Experimentally, Mn0.50Zn0.50 (alloy, β1, CsCl type, Pm-3m) has an ordered moment of 3.4 μB (for Mn, canted, total Mn moment, neutron diffraction). At the r2SCAN level, MnZn in Pm-3m, #221 shows a DOS within ~0.2 eV of E_F of 0.504 states/eV per atom, a Fermi velocity averaged over the Fermi surface of 6.167 10⁵ m/s, a spin polarization P close to the Fermi level of -42.54 % and a largest local spin magnetic moment μ_spin of 3.809 μ_B. According to PBEsol, Cd2SeTe in R3m, #160 has a Hill-averaged shear modulus G_H of 14.55 GPa, a Hill-averaged Young's modulus of 39.48 GPa, an elastic tensor component C11 of 69.70 GPa, an elastic tensor component C12 of 35.72 GPa and an elastic tensor component C13 of 32.35 GPa. In experiments on LaZn5 (P6/mmm), the formation enthalpy is -188 kJ/mol (give or take 0.039, at 298 K, by solution calorimetry in tin). According to PBEsol, LaZn5 in P6/mmm, #191 has a heat of formation of -0.31 eV atom⁻¹. According to PBEsol, Pb4C3Ge in P-4m2, #115 ((001)-plane biaxial strain: +2%) has a DOS within ~0.2 eV of E_F of 0.191 states/eV per atom and an average in-plane normal stress (+ tensile, − compressive) of 1.876 GPa. At the PBE level, 8H-SiC in P63mc (+1.6% biaxial strain in the (0001) plane) (remark: doubtful) shows a strain energy per atom of 8.552 meV per atom. In experiments on Co (P63/mmc) at ambient pressure, the ordered moment is 1.71 μB (powder, for Co). According to LDA, hcp cobalt in P63/mmc, #194 (pressurized to 20 GPa) has a DOS within ~0.2 eV of E_F of 0.987 states/eV per atom, a spin polarization P close to the Fermi level of -27.15 % and a largest local spin magnetic moment μ_spin of 1.517 μ_B. Experimentally, WS2 (single-layer 2H, P63/mmc) has a hole mass of 0.45 m_e (monolayer, doped, 85 K, ARPES). According to r2SCAN+D3(BJ), rhombohedral tungsten disulphide (uniaxially strained by +2% along [0001], zero transverse strain) has a directionally averaged hole effective mass (harmonic mean) of 0.691 m0, a strain energy per atom of 0.988 meV per atom and a uniaxial stress (+ tensile, − compressive) of 0.835 GPa. According to r2SCAN, rhombohedral potassium niobium oxide in R3m, #160 (-0.5% [11-20] uniaxial strain) has a calculated energy band gap of 2.73 eV. At the PBE+U level, HfFe6Ge6-type GdMn6Ge6 shows a largest local spin magnetic moment μ_spin of 7.020 μ_B. According to PBE, Al3As2Sb in P3m1, #156 has an elastic tensor component C13 of 29.98 GPa, an elastic tensor component C33 of 122.0 GPa, an elastic tensor component C44 of 30.89 GPa, a VRH Poisson's ratio of 0.254, a H_V (empirical estimate) of 5.295 GPa and a speed of sound (longitudinal, polycrystalline) of 5.290 km s⁻¹. At the LDA level, PtSn4 in Ccce (-1.5% biaxial strain in the (001) plane) shows a largest Pt–ligand distance in the first coordination shell of 2.764 Å and a strain perpendicular to the (001) plane of 1.056 %. According to HSE06@PBE, GaAlN2 in P3m1, #156 (P3m1-ordered, unlike-pair fraction 38%) has a calculated energy band gap of 4.06 eV. According to r2SCAN, K2Ni3Si5O14 in P-1 has a largest local spin magnetic moment μ_spin of 1.690 μ_B. According to r2SCAN, Be4Se3S5 in P1, #1 has a V/N of 19.2 A^3/atom. At the PBE level, In5AlP6 in P-4m2, #115 shows an effective mass of electrons of 0.07 m0. At the rVV10 level, omega-titanium shows a DOS within ~0.2 eV of E_F of 1.040 states/eV per atom and a Fermi velocity averaged over the Fermi surface of 2.118 10⁵ m/s. According to PBE+D3(BJ), VBrCl in Cm, #8 (pressurized to 2 GPa) (remark: doubtful: differences from other cells or methods may come from unequal k-meshes, smearings or other settings) has a largest local spin magnetic moment μ_spin of 2.279 μ_B. At the PET-OMAD-S (machine-learned potential) level, AgIn5Se8 in F-43m, #216 (remark: without LO-TO splitting) shows a highest Γ-point phonon frequency of 221 cm-1. According to PET-OMAD-S (machine-learned potential), TiNbN2 in R-3m, #166 has a V/N of 9.9 A^3/atom. At the PBEsol level, Ga2Al2B3As7 in I-4m2, #119 shows a V/N of 18.6 A^3/atom. According to HSE06@PBE, BaCaHf2O6 in P4/mmm, #123 has a calculated energy band gap of 5.46 eV. According to PBEsol, BaCaZrTiO6 in F-43m, #216 (remark: doubtful) has a directionally averaged hole effective mass (harmonic mean) of 1.190 m0. According to PBE, Pb2FeBiO6 in P4/mmm, #123 has a net magnetic moment μ of 0.37 Bohr magnetons per atom. At the PET-OMAD-S (machine-learned potential) level, TaNbC2 in P-6m2, #187 shows a Hill-averaged shear modulus G_H of 78.32 GPa and a Hill-averaged Young's modulus of 211.9 GPa.